DFT results

formula & symmetry & theory & volume [Å³ per atom] & experimental value \\
\hline
Li₂ReCl₆ & R3̄ & r2SCAN+rVV10 & 21 & - \\
ZrCu₅Zn₇ & Imm2 & DFT-r2SCAN & 14 & - \\
Y₄Bi₃Sb & P2/c & r2SCAN+rVV10 & 31 & - \\
NaLi₂CrCl₆ & C2/c & r2SCAN+U & 22 & - \\
Ac₂In(SH)S₄ & Cmc2₁ & DFT-r2SCAN & 24 & - \\
Sc₉Zr₄Al₁₁ & Cmmm & DFT-r2SCAN & 20 & - \\
K₂SrUCl₈ & P2/m & r2SCAN+U & 34 & - \\
Na₃Cu(CO₃)(PO₄) & P2₁/m & DFT-r2SCAN & 11 & volume 11.52 Å³/atom (300 K, diffraction) \\
η-Ti₃Zn₃O & - & DFT-r2SCAN & 13 & - \\
Fe5(TeO3)6Cl2 & P1 & r2SCAN+U+rVV10 & 14 & - \\
Rb₂CuHgCl₅ & Cmc2₁ & r2SCAN+rVV10 & 27 & - \\
Rb₃K₂AuSb₂ & R3̄m & r2SCAN+rVV10 & 38 & - \\